Measurements on Ti (P63/mmc) find a work function of 4.33 eV (approximate). titanium (101̄0) (No. 191) (d_slab = 18.5 Å) was studied in DFT (PBEsol), where its WF equals 3.54 eV. Within PBE+D3(BJ), a sheet of BiSb₃Se₄Te₂ (No. 6) (N = 2 layers) is found to have a mean NN distance of 2.853 Å, a thickness t measured between outermost atomic centres of 16.84 Å and an average spacing between adjacent layers of 9.626 Å. LuGaO₃ (112̄0) (No. 161) (d_slab = 10.8 Å) was studied in MACE-MPA-0+D3(BJ) (machine-learned potential), where its surface energy equals 1.47 J/m^2. Within DFT (PBE), a (10-10) film of ordered Ta₀.₅Nb₀.₅C (~8 Å thick, outermost C replaced by P) is found to have a DOS near E_F (about ±0.2 eV) of 0.617 states/eV per atom. The (11-20) surface of MgZr (R-3m) (10.6 Å film) was studied in optB88-vdW (remark: doubtful: it includes the strain energy of another functional's geometry), where its surface energy equals 1.38 J/m^2. Co₂NiSi₆ (101̄0) (No. 164) (d_slab = 13.2 Å) was studied in DFT (PBEsol), where its DOS near E_F (about ±0.2 eV) equals 0.381 states/eV per atom. As measured, PtS2 (1T layered, P-3m1) has a band gap of 1.03 eV (few layers, film, 3.8 nm, 77 K, STS). A sheet of platinum disulfide (No. 164) (thickness 1 layer) was studied in DFT (PBEsol), where its calculated band gap E_g equals 1.81 eV. Sc₉Al₂InN₁₂ (No. 12) was studied in DFT (PBEsol), where its cell volume per atom equals 10.8 Å^3/atom. Within r2SCAN meta-GGA, S substituting for P (site 2 of 2) in Ga2PAs (Cm) (25% S) is found to have a cell length a of 13.08 Å, a unit-cell edge length b of 3.978 Å, a cell length c of 6.811 Å, an average distance from the impurity site to the 4 nearest atoms of 2.455 Å and a relative change in volume per atom of 1.542 %. Within r2SCAN meta-GGA, a neutral Ba vacancy in Ba2SrWO6 (R-3) (30-atom cell) is found to have a mean outward displacement of first-shell atoms from the defect site of 0.178 Å and a maximum host-atom displacement of 0.283 Å. A neutral H interstitial in Yb (Fm-3m) (27-atom cell) was studied in DFT (PBEsol), where its maximum host-atom displacement equals 0.094 Å. rutile vanadium dioxide (100) (d_slab = 13.6 Å) was studied in revPBE (remark: doubtful: it includes the strain energy of another functional's geometry), where its surface energy equals 0.39 J/m^2.